InAu₂Lu in #225; DFT-r2SCAN; volume: 20.2 Å^3/atom; vs lab value: volume = 19.84 Å³/atom (diffraction)
Co₃YB₂ in #191; DFT-PBE; volume: 10.9 Å^3/atom; vs lab value: volume = 11.11 Å³/atom (diffraction)
InFeO₃ in #160; DFT-r2SCAN; volume: 11.8 Å^3/atom; vs lab value: InFeO3 (P63/mmc): volume = 11.67 Å³/atom (296 K, diffraction)
HfSeS in #166; DFT-r2SCAN; volume: 25.6 Å^3/atom
TaCsB₂O₆ in #31; DFT-r2SCAN; volume: 14.6 Å^3/atom; vs lab value: volume = 14.41 Å³/atom (diffraction)
CdTlNaTe₂ in #119; r2SCAN+rVV10; volume: 31.9 Å^3/atom
TaAgCl₇ in #2; r2SCAN+rVV10; volume: 25.4 Å^3/atom
NbYCa₂O₆ in #146; r2SCANh; volume: 13.4 Å^3/atom
cubic RbBH₄ in #216; DFT-PBE; volume: 14.5 Å^3/atom
KBBr₄ in #40; DFT-PBE; volume: 34.6 Å^3/atom
HfCs₂F₆ in #164; r2SCAN0; volume: 19.4 Å^3/atom; vs lab value: volume = 19.65 Å³/atom (diffraction)
FeCl₂ in #12; r2SCAN+U+rVV10; volume: 21.6 Å^3/atom; vs lab value: FeCl2 (R-3m): volume = 21.91 Å³/atom (diffraction)
CsBaPoF in P4/nmm; DFT-r2SCAN; volume: 35.9 Å^3/atom
MnSmB₂ in #62; DFT-r2SCAN; volume: 12.9 Å^3/atom
MgB₂O₄ in #82; r2SCAN+U; volume: 8.3 Å^3/atom
TcTi₂Li in #225; DFT-r2SCAN; volume: 14.9 Å^3/atom
NbMnO₄ in #2; r2SCAN+U; volume: 11.1 Å^3/atom
CrNaBr₃ in #161; r2SCAN+rVV10; volume: 25.8 Å^3/atom
LuAg₂NaF₈ in #97; DFT-r2SCAN; volume: 13.2 Å^3/atom
NiCuAgF₆ in #146; r2SCAN+U; volume: 12.4 Å^3/atom
MnTiB₄ in #191; DFT-r2SCAN; volume: 8.4 Å^3/atom
Ni₉Hf₂Sc in #166; DFT-r2SCAN; volume: 12.5 Å^3/atom
AlTi₇ in #187; DFT-r2SCAN; volume: 17.0 Å^3/atom
LuMn6Ge4Si2 in P6/mmm; DFT-PBEsol; volume: 13.3 Å^3/atom
Ca3Fe2O5Br2 in I4/mmm; r2SCAN+rVV10; volume: 15.5 Å^3/atom
OsFeBa₃O₇ in #107; r2SCAN+U; volume: 14.7 Å^3/atom
Sr₄BaO₅ in #139; DFT-r2SCAN; volume: 18.1 Å^3/atom
Pb₂CaLi in #225; DFT-r2SCAN; volume: 26.7 Å^3/atom
TiCs₂O₃ in #63; DFT-PBE; volume: 24.2 Å^3/atom
Li2NdSn in Fm-3m; DFT-r2SCAN; volume: 20.6 Å^3/atom
RaCsI₃ in #194; r2SCAN+rVV10; volume: 47.4 Å^3/atom
Ca2Ni3Cu in R-3m; DFT-r2SCAN; volume: 15.4 Å^3/atom